First-principles data

Formula, Space group, Case, Method, Remark, Calculated energy band gap [eV], experimental value
β-cristobalite silicon(IV) oxide, I-42d, -, PBE+D4, -, 7.32, SiO2 (phase not stated): band gap 9.0 eV (indirect)
α-mercury diiodide, P4_2/nmc, "nanosheet, 3-layer-thick film", DFT (LDA), -, 1.27, "bulk HgI2 (tetragonal, P42/nmc): band gap 2.2 eV"
BiSbTe3, R3m, "nanosheet, 2-layer-thick film", HSE06+D3(BJ), -, 0.70, -
elemental manganese(001) slab, Fm-3m, 3.5 Å slab, DFT (LDA), doubtful, 0.00, "bulk Mn (P4132): band gap 0 eV (a metal, no gap)"
Cd3HgSe3S, Pm, -, hybrid DFT (HSE06), -, 0.76, -
yttrium orthoniobate, P2/c, -, hybrid DFT (HSE06), -, 4.91, YNbO4 (C2/c): band gap 4.1 eV
Cd4P6ICl, C2, -, PBE0@PBE, -, 2.49, -
SiC, P63/mmc, "(11-20) surface, 5.7 Å film", DFT (PBEsol), -, 0.00, "bulk SiC (hexagonal, P63mc): band gap 3.26 eV"
GaAlB2As4, P-42m, -, HSE06@PBE, -, 1.32, -
tetragonal hafnium(IV) oxide(100) slab, -, 5.3 Å slab, HSE06@PBE, -, 4.16, bulk HfO2 (phase not stated): band gap 5.8 eV (approximate value)
antifluorite sodium monoxide, -, -, DFT (PBEsol), -, 1.96, -
Pb, Fm-3m, -, DFT (r2SCAN), -, 0.00, "band gap 0 eV (a metal, no gap)"